Crystal  Space group  Theory  Average volume per atom [Å³/atom]  experiment
C2H6Cd  P21/c  HSE06+D3  10.9  volume = 11.16 Å³/atom (150 K, diffraction)